Simulation summary

Formula	Symmetry	Case	Method	Remark	Result	measured
Mn₂FeRuNi₂Ga₂	#115	-	DFT (PBEsol)	-	energy of mixing from MnRuNiGa and MnFeNiGa in the F-43m structure -1.673 meV/atom	-
FeTlO₃	#148	-	DFT (r2SCAN)	not the ground state	density of states within about 0.4 eV of the Fermi level 0.243 states/eV per atom; spin polarisation near the Fermi level -62.75 %; largest spin moment on one atom 2.374 μB	-
SnGe₃SeTe₃	#8	substitutional aluminum on the germanium site (Al_Ge) (site 3 of 3), 1 in every 18 substituted	DFT (PBEsol)	-	substitution energy -0.17 eV	-
CdZn₆O₇	#5	-	MACE-MPA-0+D3(BJ) (machine-learned potential)	-	shear modulus (Hill average) 34.59 GPa; Young's modulus (Hill average) 95.23 GPa; Poisson's ratio (Hill average) 0.377	-
InAl₅As₃Sb₃	#156	neutral aluminum-on-antimony antisite defect (Al_Sb) (site 1 of 3), supercell size: 36 atoms, reference: pure elements	vdW-DF-cx	doubtful: it includes the strain energy of another functional's geometry	formation energy 2.39 eV	-
MnFe₇	#65	-	SevenNet-l3i5 (machine-learned potential)	-	lowest optical phonon at the zone centre (negative if imaginary) -27.21 cm⁻¹	-
NbWV₂S₈	#156	neutral interstitial oxygen (Oᵢ), 36 atoms per supercell	vdW-DF-C09	-	density of states within about 0.4 eV of the Fermi level 0.496 states/eV per atom; spin polarisation near the Fermi level -3.71 %; net spin moment of the cell 3.012 μB; largest spin moment on one atom 0.617 μB	-
Fe5BrO8	Pmm2	far pair	optB88-vdW+U	-	density of states within about 0.4 eV of the Fermi level 0.280 states/eV per atom; spin polarisation near the Fermi level 38.46 %; net spin moment of the cell 47.6 μB; largest spin moment on one atom 4.277 μB	-
TiMo₃ (010)	#11	slab thickness = 8.8 Å	hybrid DFT (HSE06)	-	density of states within about 0.2 eV of the Fermi level 0.472 states/eV per atom	-
TaRhNiCu	#119	-	DFT (r2SCAN)	-	volume 13.3 Å³ per atom	-
Ga7P4As3	Imm2	Pb substituting for Ga (next to 3 As and 1 P), 1 in 14	DFT (r2SCAN)	-	substitution energy 2.20 eV	-
zinc-blende GeC	-	-	DFT (PBEsol)	-	volume 12.0 Å³ per atom	-
Pd3Bi2S2	I213	neutral Pd interstitial, 28-atom cell	DFT-LDA	-	density of states within about 0.4 eV of the Fermi level 0.289 states/eV per atom	-
beta-Ta₂N	-	substitutional chromium on the tantalum site (Cr_Ta), 1 in every 18 substituted	DFT (PBEsol)	-	substitution energy 1.37 eV	-
Nb₃Ir₅	#38	-	PET-OMat-S (machine-learned potential)	-	shear modulus (Hill average) 116.0 GPa; Young's modulus (Hill average) 302.7 GPa; highest zone-centre vibration of the computed cell 258.7 cm⁻¹; Poisson's ratio (Hill average) 0.305; longitudinal speed of sound in a polycrystal 5.021 km/s; transverse speed of sound in a polycrystal 2.660 km/s	-
Cs₂GeSb₂	#15	substitutional tin on the germanium site (Sn_Ge), 1 in every 6 substituted	DFT (r2SCAN)	-	lattice constant a 10.86 Å; lattice constant b 15.48 Å; lattice constant c 7.276 Å; mean distance from the doped site to its 4 nearest neighbours 2.839 Å; change in volume per atom 1.252 %	-
Mg₃BN₃	#123	substitutional beryllium on the boron site (Be_B), 1 in every 8 substituted	DFT (PBEsol)	-	net spin moment of the cell 1 μB; largest spin moment on one atom 0.115 μB	-
Sc₂Ag₃	#139	substitutional copper on the silver site (Cu_Ag) (next to 9 Ag and 5 Sc), 1 in every 15 substituted	DFT (r2SCAN)	-	density of states within about 0.4 eV of the Fermi level 0.624 states/eV per atom	-
Ni8Ga2Sb	-	(001) film, about 11 Å thick (on the ordered crystal's own axes), with Co for the outermost Ni	DFT (r2SCAN)	-	magnetic moment 0.24 μB per atom	-
bowieite (Rh₂S₃)	-	(010)-oriented surface, slab thickness = 11.9 Å	DFT (PBEsol)	-	calculated band gap 0.00 eV	bulk Rh2S3 (Pbcn): band gap = 0.8 eV (300 K, thermal activation)
Fe₈NiGa₃	#5	far configuration	rMS-RPBEl	-	density of states within about 0.4 eV of the Fermi level 0.622 states/eV per atom; spin polarisation near the Fermi level -37.79 %; net spin moment of the cell 38.6 μB; largest spin moment on one atom 2.489 μB	-
B2 TiRu	#221	substitutional aluminum on the ruthenium site (Al_Ru), 1 in every 16 substituted	DFT (r2SCAN)	-	lattice constant a 3.072 Å; mean distance from the doped site to its 8 nearest neighbours 2.705 Å; change in volume per atom 0.525 %	-
NbMoGe4	C2/m	(100) surface, 12.5 Å film	DFT (PBEsol)	-	work function 4.22 eV	-
RhNiAuIn	#216	neutral gold-on-nickel antisite defect (Au_Ni), 32 atoms per supercell	DFT (r2SCAN)	-	mean outward shift of the defect site's first shell of neighbours 0.073 Å; largest shift of a host atom 0.076 Å	-
Ta₈CuAuGa₂	#89	-	DFT (r2SCAN)	-	volume 16.9 Å³ per atom	-
Ba₄Sr₄Ca₅	#87	-	PET-OMat-S (machine-learned potential)	-	volume 52.6 Å³ per atom	-
AlIn3AsSb3	Cm	-	DFT (r2SCAN)	-	longitudinal speed of sound in a polycrystal 4.011 km/s; transverse speed of sound in a polycrystal 2.237 km/s; elastic Debye temperature 233.9 K	-
YRhPdIn	#216	substitutional iridium on the rhodium site (Ir_Rh), 1 in every 8 substituted	hybrid DFT (HSE06)	-	substitution energy 0.48 eV	-
InGa₄As₂Sb₃ (100)	#119	slab thickness = 6.4 Å	DFT (PBEsol)	doubtful	work function 4.60 eV	-
CrMn₂Si (110)	#225	slab thickness = 7.8 Å	DFT (PBEsol)	doubtful	density of states within about 0.2 eV of the Fermi level 0.905 states/eV per atom; spin polarisation near the Fermi level -29.41 %; largest spin moment on one atom 1.809 μB	-
RuCo6	R-3	-	DFT (r2SCAN)	-	magnetic moment 1.80 μB per atom	-
Co₂PtNi₂ (10-11)	#166	slab thickness = 4.4 Å	r²SCAN+rVV10	doubtful: it includes the strain energy of another functional's geometry	surface energy 2.50 J/m²	-